Computed values

At the r²SCAN level, Sr2Mg4CuAu intermetallic (Amm2, No. 38) (1/1 SL) shows a heat of formation of -0.30 eV atom⁻¹.
According to optB86b-vdW, ordered Ta$_{0.5}$Nb$_{0.5}$Mo$_3$ (#123) (1 + 1 superlattice) has a DOS near E$_F$ (about ±0.4 eV) of 0.530 states/eV per atom.
At the BLYP level, CdPbZr6 intermetallic (P4/mmm, No. 123) (1/1 SL) (remark: doubtful: it includes the strain energy of another functional's geometry) shows a heat of formation of -0.05 eV atom⁻¹.
Experimentally, SnV3 (Pm-3n) has a volume of 15.44 Å³/atom (diffraction). At the r2SCAN+rVV10 level, A15 SnV$_3$ shows a volume of 14.9 Å^3/atom.
According to r²SCAN, GeO$_4$Ti (#88) has a density of 5.380 g/cm3, a mean NN distance of 1.812 Å, a length of lattice vector a of 4.704 Å, a c-axis lattice parameter of 10.29 Å and a mean interatomic distance between titanium and its 8 nearest neighbouring atoms of 2.108 Å.
According to MACE-MPA-0 (machine-learned potential), ordered Ta$_{0.5}$Nb$_{0.5}$RuCoAl (#115) (1 + 1 superlattice) has a G$_{VRH}$ of 82.94 GPa, a Young's modulus E in the Hill approximation of 222.5 GPa, a Poisson's ratio ν$_H$ in the Hill approximation of 0.341, a polycrystalline P-wave velocity of 5.996 km/s, a transverse sound velocity v$_t$ of the polycrystalline aggregate of 2.943 km/s and a Debye temperature from elastic wave velocities of 407.9 K.
According to GGA-PBEsol, CoNiW$_2$ (#139) has an incompressibility of 287 GPa.
According to GGA-PBEsol, ordered Cd$_{0.5}$Hg$_{0.5}$Ru$_2$P (#38) (1 + 1 superlattice) has a volume of 15.1 Å^3/atom.
According to rVV10, AsO$_6$SbU (#12) (2 + 2 superlattice) has a hole effective mass m$_h$* harmonically averaged over directions of 1.772 m_e.
According to r²SCAN, NbNi (#123) has a density of 8.981 g/cm3, a mean NN distance of 2.700 Å, a length of lattice vector a of 2.720 Å, a c-axis lattice parameter of 3.789 Å and a mean interatomic distance between nickel and its 14 nearest neighbouring atoms of 2.861 Å.
According to optB88-vdW, AgAl$_4$CoNiPt (#25) (2 + 2 superlattice) has a DOS near E$_F$ (about ±0.4 eV) of 0.400 states/eV per atom.
At the MACE-MPA-0 (machine-learned potential) level, Pt2AgIn (P4/mmm) shows a volume of 17.2 Å^3/atom.
At the optB86b-vdW level, CuPZr$_4$ (#124) (remark: doubtful: it includes the strain energy of another functional's geometry) shows a heat of formation of -0.60 eV atom⁻¹.
At the SCAN level, ordered NbCo$_2$Al$_{0.5}$Ga$_{0.5}$ (#123) (1 + 1 superlattice) shows a DOS near E$_F$ (about ±0.4 eV) of 0.296 states/eV per atom, a spin polarization ratio near the Fermi energy of 49.46 % and a highest spin magnetic moment among all atomic sites of 1.191 μ_B.
Experiment gives Cr2N (P-31m) a volume of 9.97 Å³/atom (diffraction). At the r²SCAN level, β-Cr2N (P-31m) shows a volume of 9.5 Å^3/atom.
At the r²SCAN level, FeLaSn$_2$Ta (#65) (2 + 2 superlattice) shows a DOS near E$_F$ (about ±0.4 eV) of 0.559 states/eV per atom, a spin polarization ratio near the Fermi energy of -3.68 % and a highest spin magnetic moment among all atomic sites of 2.975 μ_B.